Simulation summary

With r2SCAN+rVV10, we obtain for C12H22N10O8 (P-1) a m*h (22° off [111]) of 12 mₑ, a m*h (15° off [1−10]) of 22 mₑ and a m*h (11° off [10−1]) of 40 mₑ.
Calculations on orthorhombic Al₃Cr (Pmmn) with r²SCAN yield an average volume per atom of 14.7 A^3/atom.
With r²SCAN, we obtain for orthorhombic Al₉Ca₂Ni₃ (Cmcm) a minimum Ni–Al interatomic distance of 2.50 Å and a minimum Ca–Al interatomic distance of 2.97 Å.
Calculations on tetragonal O₇Sr₃Tc₂ (I4/mmm) with r²SCAN yield a DOS effective mass md* of the conduction band of 7.3 mₑ, a Nc at room temperature of 5e+20 cm^-3, an energy of the next same-spin conduction band above the lowest conduction band of 0.00 eV, an effective hole mass of 1.7 mₑ, a density of states effective mass of holes of 4.5 mₑ and an effective density of states in the valence band at room temperature of 2.4e+20 cm^-3.
With r²SCAN, we obtain for B1 AlN a pressure derivative of the band gap of 36.8 meV/GPa, a theoretical hydrostatic deformation potential of the gap (dE_g/dlnV) of -10.2 eV, a theoretical V(∂Eg^dir/∂V) of -15.0 eV and a bulk modulus (K) of 276 GPa. In the lab, it shows a bulk modulus of 295 GPa (powder, diamond anvil cell equation of state). In the lab, AlN (wurtzite, P63mc) shows a pressure slope of the gap of 49 meV/GPa.
With r²SCAN, we obtain for hexagonal Ba₃BiZn₃ (P6₃/m) a Ba 5p orbital occupancy per atom of 6.0, an EF-referenced center of mass of the occupied Ba 5p partial DOS of -14.39 eV, a Zn 3d orbital occupancy per atom of 10, an EF-referenced center of mass of the occupied Zn 3d partial DOS of -7.41 eV, a Bi 6s orbital occupancy per atom of 1.9 and an EF-referenced center of mass of the occupied Bi 6s partial DOS of -10.20 eV.
With HSE06, we obtain for Rh2VO6 (P321) a theoretical bandgap energy of 0.15 eV.
Calculations on monoclinic Cu₂NiSc₈ (C2/m) with r²SCAN yield a K0 of 74 GPa.
Calculations on monoclinic Pd₂S₄Sr (P2₁/m) with r²SCAN yield a DOS effective mass md* of the conduction band of 0.78 mₑ, a Nc at room temperature of 1.7e+19 cm^-3, an energy separation between the two lowest conduction bands of 0.96 eV, an effective hole mass of 1.7 mₑ, a density of states effective mass of holes of 5.0 mₑ and an effective density of states in the valence band at room temperature of 2.8e+20 cm^-3.
Calculations on rhombohedral I₆K₂LiSb (R3) with r2SCAN+rVV10 yield a theoretical minimum direct band gap with spin-orbit coupling of 2.36 eV.
With r2SCAN+rVV10, we obtain for Pb3S2Cl2 (C2/m) a magnitude of the Cl quadrupole coupling constant of 6.95 MHz and a maximum chlorine nuclear quadrupole resonance (NQR) frequency of 3.51 MHz.
With r2SCAN+rVV10 shifted to the HSE06 gap, we obtain for SrCuSbTe3 (P21/m) a theoretical blueshift of the absorption onset from the bandgap of 0.46 eV, a threshold energy for direct absorption of 10 per micrometer of 2.04 eV, a direct-transition absorption coefficient α(589 nm) of 12 per μm and a theoretical maximum power conversion efficiency of a 0.5 μm thick solar cell from direct absorption of 20.0 %.
Calculations on monoclinic C₁₀H₁₆Cl₄CoN₆O₂ (C2/c) with r2SCAN+rVV10 yield a formation energy from the elements of -0.41 eV/atom.
Calculations on tetragonal Al₈LaMn₄ (I4/mmm) with r²SCAN yield a formation energy from the elements of -0.34 eV/atom.
Calculations on monoclinic Ag₄F₄S (C2/m) with r²SCAN yield a λ at the reflectance dip of 580 nm and a reflectance at the dip minimum of 15 %.
Calculations on MoMnIrSi (F-43m) with r²SCAN yield a Fermi-level DOS including spin-orbit effects of 0.28 per eV per atom.